Formula	Symmetry	System	Theory	Remark	Average volume per atom [Å3/atom]	experimental value
B1 HfC	-	-	r2SCAN+SOC	-	12.5	-
Ti3GaB (titanium gallium boride)	#63	-	DFT-r2SCAN	-	14.8	-
WN2 (tungsten nitride)	#187	-2.4% biaxial strain in the (10-10) plane	DFT-PBEsol	-	9.1	unstrained WN2 (R-3m): volume = 13.18 Å³/atom (diffraction)
BaPt2As (barium platinum arsenide)	#122	-3% uniaxial strain along [110]	optB88-vdW	-	27.9	-
As1 Ga2 P3 Si1 Zn1	#8	-	DFT-PBEsol	-	20.0	-
MgGaAlSeSTe2	P1	+1.5% biaxial strain in the (010) plane	DFT-r2SCAN	-	28.8	-
As1 Pd2 Te1	#187	-	AM05	-	19.3	-
Cs2CaMnBr6 (cesium calcium manganese bromide)	#164	-	DFT-HSE06	-	37.3	-
ordered Ta0.5Nb1.5Se	#99	-3% biaxial strain in the (001) plane	rVV10	-	19.2	-
Zr3Co4Ge4 (zirconium cobalt germanide)	#71	-0.8% biaxial strain in the (001) plane	DFT-HSE06	-	14.5	-
Cr-Ir compound Cr7Ir	#139	-	DFT-PBEsol	doubtful	11.6	-
F2 In1 O6 Se2 Tl1	#6	-	DFT-HSE06	-	15.6	-